Calculations on Ge6Si5C (space group P3m1) with PBEsol yield a volume of 19.8 Å³ per atom.

Calculations on SrHfC3N6 (space group R3, no. 146) with PET-OMAD-S (machine-learned potential) yield a volume of 15.9 Å³ per atom.

With r2SCAN, we obtain for ZrWMo2N4 (space group P2/m, no. 10) (under uniaxial strain of +3% in the [010] direction) a volume of 10.7 Å³ per atom.

Experimentally, CdTe (F-43m) has a volume of 34.01 Å³/atom (diffraction). Calculations on zincblende CdTe with PET-OMAD-S (machine-learned potential) yield a volume of 34.3 Å³ per atom.

Calculations on In2GaAl3Sb3As3 (space group Cm) with r2SCAN (remark: doubtful: the gap is so narrow that the bands may be inverted) yield a mean electron effective mass of 0.07 electron masses.

In experiments on unstrained SnS2 (CdI2 type (C6), P-3m1), the smallest direct gap is 2.88 eV (direct transition, optical absorption). Calculations on 2H-SnS2 (space group P-3m1) (-1% uniaxial strain along [1-100]) with GW (G0W0 from PBE) yield a computed smallest direct gap of 2.691 eV.

With r2SCAN+D3(BJ), we obtain for AuZn2Sn2 (space group Ccc2) a density of states within about 0.2 eV of the Fermi level of 0.375 states/eV per atom.

With rigid-ion Morse (force field), we obtain for Sr3ZnO4 (space group Pm-3m, no. 221) a longitudinal speed of sound in a polycrystal of 5.244 km/s, a transverse speed of sound in a polycrystal of 2.975 km/s and an elastic Debye temperature of 393.7 K.

Calculations on ordered W0.25Mo0.75S2 (space group Cm, no. 8) with GFN1-xTB (tight binding) (remark: doubtful: it relaxed to a cell whose proportions differ from the given one's by over 8%) yield a hole mass (harmonic mean over directions) of 0.879 m_e.

With PBEsol, we obtain for ThAu (space group Cmcm, no. 63) a volume of 25.1 Å³ per atom.

Experimentally, unstrained NdZnSbO (ZrCuSiAs type, tetragonal, P4/nmm) has a = 4.159, c = 9.454 Å (300 K, X-ray diffraction). Calculations on NdZnSbO (space group P4/nmm, no. 129) (biaxially strained by -1.5% in the (001) plane) with LDA yield a lattice constant a of 3.991 Å, a lattice constant c of 9.488 Å, a density of 7.635 g/cm³, a mean distance to the nearest neighbour of 2.476 Å, a shortest distance from O to its first shell of neighbours of 2.285 Å and a longest distance from O to its first shell of neighbours of 2.285 Å.

Calculations on Pt2PdNiSi4 (space group Pm, no. 6) (biaxially strained by +1% in the (001) plane) with PBEsol yield a volume of 14.2 Å³ per atom.

Measurements on BaTiO3 (R3m) find a volume of 12.83 Å³/atom (diffraction). Calculations on BaTiO3 (space group Pm, no. 6) with CHGNet 0.3.0 (machine-learned potential) yield a volume of 13.6 Å³ per atom.

When unstrained KO3Cl (P21/m) is measured, the band gap is 8.0 eV (reflection and photoemission yield spectra). Calculations on KO3Cl (space group R3m, no. 160) (same cell size and shape as KO3Br) with HSE06@PBE yield a computed band gap of 6.89 eV.

Calculations on KScTi2O6 (space group Amm2, no. 38) (same cell size and shape as KScZr2O6) with r2SCAN yield a hole mass (harmonic mean over directions) of 1.793 m_e.

Experimentally, ScPb2NbO6 (alloy, Pm-3m) has a band gap of 3.2 eV (optical absorption edge). With AM05, we obtain for ScPb2NbO6 (space group Pmm2) a computed band gap of 2.35 eV.

With SevenNet-0 (machine-learned potential), we obtain for ordered Sc0.5Al0.5N (space group Imma, no. 74) a volume of 10.1 Å³ per atom.

With MACE-MPA-0 (machine-learned potential), we obtain for Pb3O2Se (space group I4/mmm) a lowest optical phonon at the zone centre (negative if imaginary) of -195.3 cm⁻¹.

Calculations on a two-dimensional structure of WSSe (+1.5% in-plane biaxial strain) with PBEsol (remark: without LO-TO splitting) yield a highest zone-center phonon frequency of 412 cm⁻¹.

In experiments on unstrained LiZnPO4 (Cc), the volume is 12.02 Å³/atom (diffraction). Calculations on LiZnPO4 (space group I-4, no. 82) (under uniaxial strain of -1% in the [001] direction) with PBEsol yield a volume of 11.8 Å³ per atom.

Calculations on h-MgO (space group P63/mmc, no. 194) with PBE yield an energy relative to the rocksalt structure of 37.00 meV/atom.

With PET-OMAD-S (machine-learned potential), we obtain for ordered Sn0.8Ge0.2S0.6Te0.4 (space group R3m, no. 160) a lowest optical phonon at the zone centre (negative if imaginary) of -71.23 cm⁻¹.

Calculations on ordered W0.5Mo0.5SSe (space group P3m1, no. 156) (biaxially strained by -3.6% in the (0001) plane) with PET-OMat-S+D3(BJ) (machine-learned potential) yield an energy relative to the unstrained cell of 39.28 meV/atom and a mean in-plane stress, positive in tension of -9.996 GPa.

Calculations on HInO2 (space group Pmn21, no. 31) with LDA yield a mean electron effective mass of 0.23 electron masses.